WRuO4 [Cmmm]; PBE; energy of formation: -1.52 eV per atom
Ti4NbN5 [C2/m]; GFN1-xTB (tight binding); volume: 8.6 Å³ per atom
MnFe2Co4Ni5 [Pmm2]; PBE; longest distance from Ni to its first shell of neighbours: 2.539 Å
ordered Sn0.5Si1.5GeC [Pmm2], +1.5% uniaxial strain along [010], other dimensions held; PET-OMAD-S (machine-learned potential) (remark: doubtful: it relaxed to a cell whose proportions differ from the given one's by over 8%); energy relative to the unstrained cell: 1.874 meV/atom; uniaxial stress, positive in tension: 2.304 GPa
silver copper sulfide [P4/nmm], +3.6% biaxial strain in the (100) plane; PBEsol (remark: doubtful); density of states within about 0.2 eV of the Fermi level: 0.090 states/eV per atom
YAl2GaN4 [Cmmm], +3% biaxial strain in the (010) plane; PET-OMAD-S (machine-learned potential); volume: 10.5 Å³ per atom
sinoite (disilicon dinitride oxide), -2.4% biaxial strain in the (001) plane; r2SCAN (remark: doubtful); hole mass (harmonic mean over directions): 4.820 m_e
InGaO3 [R32], +2.4% biaxial strain in the (0001) plane; RPBE; mean electron mass: 0.12 electron masses
InBNSb [P3m1], -0.75% biaxial strain in the (11-20) plane; PBE; calculated band gap: 0.00 eV
In2Ga2SeTe3 [Fmm2], +3% uniaxial strain along [010]; PBE; lattice constant a: 6.688 Å; lattice constant b: 12.32 Å; lattice constant c: 11.98 Å; density: 5.588 g/cm³; mean distance to the nearest neighbour: 2.766 Å; shortest distance from Te to its first shell of neighbours: 2.683 Å
wurtzite ZnO [P63mc], +2% uniaxial strain along [0001]; PBE0@PBE; calculated smallest direct gap: 3.106 eV [observed: unstrained ZnO (wurtzite, P63mc): band gap 3.37 eV (bulk)]
SrSi6N8 [Imm2]; PBE; hole mass (harmonic mean over directions): 1.532 m_e
L12 Pd3Au, +2% biaxial strain in the (110) plane, other dimensions held; PBEsol (remark: doubtful); mean Fermi velocity: 2.480 10⁵ m/s
Ag11CuSn4 [Amm2], +2.4% biaxial strain in the (001) plane, other dimensions held; PET-OMat-S (machine-learned potential); energy relative to the unstrained cell: 10.34 meV/atom; mean in-plane stress, positive in tension: 3.333 GPa
Rb2KCoPb4 [Pmmn]; PBE; largest spin moment on one atom: 1.440 μB
ordered In0.5Ga0.5P [P-4m2], on the lattice of InGaAs2; PBE (remark: doubtful); elastic constant C44: 37.75 GPa; Poisson's ratio (Hill average): 0.115; longitudinal speed of sound in a polycrystal: 4.388 km/s; transverse speed of sound in a polycrystal: 2.894 km/s; elastic Debye temperature: 315.8 K
LiNiP2O7 [C2], +0.8% biaxial strain in the (100) plane; PBEsol; net moment: 0.09 μB per atom
PbGe3Si2N8 [Pm]; MACE-MPA-0 (machine-learned potential); energy of formation: -0.19 eV per atom
ordered Sn0.5Si0.5O2 [I-4]; PBE; mean electron mass: 0.62 electron masses
Rb4Pd3Ni3S8 [C2]; PBE (remark: doubtful); hole mass (harmonic mean over directions): 3.390 m_e
PdAuAg6 [P4/mmm], -3% uniaxial strain along [001], other dimensions held; r2SCAN; density of states within about 0.2 eV of the Fermi level: 0.215 states/eV per atom; energy relative to the unstrained cell: 7.009 meV/atom; uniaxial stress, positive in tension: -4.673 GPa
AgGaSn [I4mm], -1% biaxial strain in the (001) plane; PBEsol (remark: doubtful); mean Fermi velocity: 10.83 10⁵ m/s; energy relative to the unstrained cell: 1.150 meV/atom
germanium carbide, freestanding sheet, +0.8% uniaxial strain along a shortest lattice vector; revPBE+D3(BJ); energy relative to the unstrained cell: 1.210 meV/atom; uniaxial stress, positive in tension: 1.093 N/m
MoTiCN [P4/mmm]; PET-OMat-S (machine-learned potential); bulk modulus: 284 GPa
orthorhombic tridymite (silica) [C2221]; PBEsol; volume: 15.3 Å³ per atom [observed: volume 15.08 Å³/atom (diffraction)]
MgCu4S5 [I-4]; PBEsol; density of states within about 0.2 eV of the Fermi level: 0.711 states/eV per atom
thorium disilicide [I41/amd]; LDA; energy of formation: -0.66 eV per atom [observed: formation enthalpy -167 kJ/mol (give or take 0.021, by direct synthesis calorimetry)]
lanthanum ferrite [Imma]; PBEsol; density: 7.198 g/cm³; mean distance to the nearest neighbour: 2.030 Å; lattice constant a: 5.385 Å; lattice constant b: 7.615 Å; lattice constant c: 5.462 Å; mean distance from the Fe site to its 6 nearest neighbours: 1.933 Å [observed: LaFeO3 (orthorhombic perovskite, Pbnm, Pnma): density 6.705 g/cm³ (powder, XRD Rietveld refinement)]
bcc cobalt; PBE; volume: 11.0 Å³ per atom [observed: Co (Fm-3m): volume 11.13 Å³/atom (diffraction)]
ordered Zr0.5Ti0.5Ge [Cmmm]; vdW-DF-C09; calculated band gap: 0.00 eV
ordered CdS0.75Se0.25 [P-43m], -2% uniaxial strain along [110]; PBE; hole mass (harmonic mean over directions): 0.247 m_e; energy relative to the unstrained cell: 1.812 meV/atom; uniaxial stress, positive in tension: -0.955 GPa
HfCuGe [I4/mmm]; PBEsol; density of states within about 0.2 eV of the Fermi level: 0.272 states/eV per atom